DFT results

BaPdAs (P-6m2) | r2SCAN+rVV10 | heat of formation: -1.07 eV atom⁻¹
rhombohedral CrInO<sub>3</sub> (R-3) | r2SCAN+U | computed direct band gap: 2.72 eV
4Hb-tantalum diselenide (P6<sub>3</sub>/mmc) | PBEsol | volume: 21.1 Å^3/atom [expt.: volume 21.75 Å³/atom (diffraction)]
tetragonal sodium antimony disulfide (P4<sub>1</sub>22) | r2SCAN | CBM effective mass: 0.32 m_e
tetragonal SnGa<sub>8</sub>Cs<sub>3</sub> (I-4m2) | r2SCAN | heat of formation: -0.19 eV atom⁻¹
CuZnRhO3 (P3m1), temperature: 300 | Boltzmann equation in PET-MAD, on a structure that the potential relaxed and DFT didn't | average lattice thermal conductivity at 300 K from the Boltzmann transport equation with a machine-learned potential: 25.99 W/m·K | κ<sub>L</sub> along the highest-κ<sub>L</sub> direction (BTE, MLIP, 300 K): 30.84 W/m·K | smallest principal value of the MLIP-based BTE lattice thermal conductivity tensor at 300 K: 16.28 W/m·K | highest-to-lowest directional ratio of lattice thermal conductivity κ<sub>l</sub> at 300 K obtained by solving the BTE with a machine learning potential (MLP): 1.89 | κ<sub>L</sub>,avg (300 K, isotopically pure, BTE, MLIP): 26.91 W/m·K | average phonon broadening relative to mode frequency at 300 K from the BTE with a machine-learning force field: 0.7 %
Ra3Ga2N4 (Pnna) | r2SCAN | total (electronic + ionic) dielectric constant: 27.5
rhombohedral In<sub>2</sub>TeSe<sub>2</sub> (R3m) | r2SCAN+rVV10 | net spin moment: 0.00 μB per atom
tetragonal Ni<sub>2</sub>LiP<sub>2</sub> (I4/mmm) | r2SCAN | current spin polarization P (majority minus minority): 0.0 %
InGaI2 (Amm2) | r2SCAN+rVV10 | computed bandgap energy: 1.49 eV
CsCdP (Cmcm) | r2SCAN, harmonic | frequency of the lowest-lying optic mode at the Brillouin-zone centre (r²SCAN, imaginary taken as negative): 34 cm^-1 | r2SCAN wavenumber of the highest optical mode at Γ excluding the non-analytical term: 340 cm^-1 | softest cell-doubling zone-boundary phonon in r2SCAN (imaginary frequencies given as negative): 12 cm^-1 | largest-magnitude imaginary frequency in the r2SCAN phonon spectrum (shown as negative, 0 if none): 0 cm^-1 | phonon ω<sub>max</sub> (r2SCAN): 359 cm^-1 | phonon DOS centroid (r2SCAN): 118 cm^-1
hexagonal Pb<sub>2</sub>BaCl<sub>3</sub>F<sub>3</sub> (P-62m) | HSE06 | net spin moment: 0.00 μB per atom
cubic La<sub>3</sub>NaS<sub>4</sub> (Pm-3m) | PBEsol, quasi-harmonic to first order | mean linear thermal expansivity at 300 K calculated with the PBEsol functional: 10.3 ×10⁻⁶ K⁻¹ | average α<sub>L</sub> (PBEsol, 300–1000 K): 10.9 ×10⁻⁶ K⁻¹ | PBEsol Grüneisen parameter γ at 300 K: 1.45 | α<sub>V</sub> B<sub>T</sub> (300 K, PBEsol): 2.34 MPa/K
tetragonal cesium borohydride (P4<sub>2</sub>/nmc) | r2SCAN+rVV10 | calculated density: 2.58 g/cc | energy relative to the most stable decomposition products: -126 meV per atom | cohesive energy E<sub>c</sub>: 3.21 eV atom⁻¹ [expt.: CsBH4 (Fm-3m): density 2.4 g/cm³]
Sr(HF2)2 (P4/mmm) | r2SCAN | heat of formation: -2.78 eV atom⁻¹
Na2SbO(PO4) (P4/nmm) | r2SCAN | volume: 14.2 Å^3/atom
tetragonal KHBr<sub>2</sub> (P4/mbm) | r2SCAN+rVV10 | pressure dependence of the mean index of refraction d⟨n⟩/dP: 32.71 10⁻³ per GPa | maximum stress-optic coefficient: 17.5 per TPa | maximum M<sub>2</sub> (longitudinal acoustic mode): 21.04 10⁻¹⁵ s³/kg | maximum n⁷p²/(ρv) for Brillouin scattering: 329.7 10⁻⁹ m² s/kg
LiMgPtGe (F-43m) | PBEsol | heat of formation: -0.63 eV atom⁻¹
cubic PbTl<sub>3</sub> (Pm-3m) | r2SCAN | heat of formation: 0.00 eV atom⁻¹
Sr2AlNbO6 (Fm-3m), temperature: 600, bands: hse06, doping: 21 | Boltzmann transport at a constant relaxation time (r2SCAN's bands fitted to HSE06's, with spin-orbit coupling) | thermopower at 600 K for hole doping of 10²¹ cm⁻³ within the constant scattering time approximation: 208 uV/K | conductivity mass for p-type doping of 10²¹ cm⁻³ at 600 K: 1.76 m_e | N<sub>v</sub>*K* (p = 10²¹ cm⁻³, T = 600 K): 5.0 | p-type power factor maximised over carrier concentration at 600 K for a 10 fs scattering time: 68.8 μW/(cm K²) | p-type PF_max (best axis, 600 K, τ = 10 fs): 68.8 μW/(cm K²) | peak σS² along the most favourable axis relative to σS² along the least favourable axis at equal p-type doping (600 K): 1.0
hexagonal FeWP<sub>2</sub> (P6<sub>3</sub>/mmc) | r2SCAN | heat of formation: -0.41 eV atom⁻¹
orthorhombic beryllium metaphosphate (Aea2) | r2SCAN+rVV10 (remark: without LO-TO splitting) | highest phonon wavenumber at q = 0 (without LO–TO splitting): 1340 cm^-1
hexagonal PtRaSb (P-6m2) | PBEsol | heat of formation: -0.82 eV atom⁻¹
hexagonal PbPd (P6<sub>3</sub>/mmc) | r2SCAN | solar absorption efficiency of a flat surface: 25 % | plasmonic FOM (−Re ε/Im ε) at 633 nm: 1.66 | spectral reflectance at 633 nm: 78 % | visible light transmittance of a film 10 nm thick: 35 % | difference in reflectivity between polarization directions at a wavelength of 633 nm: 13 points | ω<sub>p</sub>,mid/ω<sub>p</sub>,max (principal values): 1